First-principles data

According to DFT-PBE, monoclinic SnGe<sub>2</sub>Te<sub>3</sub> (Cm) has a calculated smallest direct gap of 0.358 eV.
At the DFT-r2SCAN level, a (010)-oriented monoclinic Sn<sub>2</sub>Ge<sub>4</sub>Se<sub>3</sub>Te<sub>3</sub> surface (Cm) (6.3 Å film) shows a calculated smallest direct gap of 0.835 eV.
According to HSE06@PBE, a sheet of InBr (Cmcm) (3 layers) has a calculated smallest direct gap of 2.072 eV. When bulk InBr (Cmcm) is measured, the smallest direct gap is 2.33 eV (2 K, polarised reflection).
According to DFT-PBEsol, a (10-11)-oriented trigonal TiO<sub>2</sub> surface (P3<sub>1</sub>21) (7.8 Å film) has a calculated smallest direct gap of 3.549 eV. In the lab, bulk TiO2 (anatase, I41/amd) shows a smallest direct gap of 3.98 eV (experiment quoted from earlier work).
At the DFT (LDA) level, orthorhombic SnGeSe<sub>2</sub> (Pmc2<sub>1</sub>) shows a calculated smallest direct gap of 0.858 eV.
According to HSE06@PBE, a (0001)-oriented corundum-type In<sub>2</sub>O<sub>3</sub> surface (4.8 Å film) has a calculated smallest direct gap of 2.748 eV. Experimentally, bulk In2O3 (cubic, Ia-3) has a band gap of 2.8 eV (direct).
According to rev-vdW-DF2, orthorhombic Sn<sub>2</sub>SSe (Pmc2<sub>1</sub>) has a calculated smallest direct gap of 0.842 eV.
At the DFT-PBEsol level, a (11-20)-oriented rhombohedral AgCoO<sub>2</sub> surface (R-3m) (8.5 Å film) (remark: doubtful: the gap is so narrow that the bands may be crossed or inverted) shows a calculated smallest direct gap of 0.025 eV.
At the PBE+D3(BJ) level, a two-dimensional crystal of trigonal Sn<sub>2</sub>SeS<sub>3</sub> (P-3m1) (1 layer) shows a calculated smallest direct gap of 1.239 eV.
At the DFT (LDA) level, a (010)-oriented orthorhombic FeS<sub>2</sub> surface (13.5 Å film) (remark: doubtful) shows a calculated smallest direct gap of 0.294 eV.
According to DFT-PBE, a (001)-oriented rock-salt PbS surface (14.6 Å film) has a calculated smallest direct gap of 0.672 eV. In experiments on bulk PbS (rocksalt, Fm-3m), the smallest direct gap is 0.41 eV (300 K, direct).
According to HSE03, a (11-20)-oriented CuPt-ordered InAlP<sub>2</sub> surface (6.0 Å film) has a calculated smallest direct gap of 1.051 eV. Experiment gives In0.5Al0.5P (zincblende random alloy, F-43m) a smallest direct gap of 2.6 eV (film, low-temperature optical absorption).
According to HSE06@PBE, the (100) surface of Al3PAs2 (I-4m2) (9.9 Å film) has a calculated smallest direct gap of 1.806 eV.
At the HSE06@PBE level, tetragonal Ga<sub>4</sub>AlP<sub>5</sub> (I-4) shows a calculated smallest direct gap of 2.733 eV.
According to PW91, a (11-20)-oriented trigonal ScGaN<sub>2</sub> surface (P3m1) (6.7 Å film) has a calculated smallest direct gap of 2.074 eV.
At the HSE06@PBE level, the (010) surface of Cd2ZnS2Se (Imm2) (6.2 Å film) shows a calculated smallest direct gap of 2.389 eV.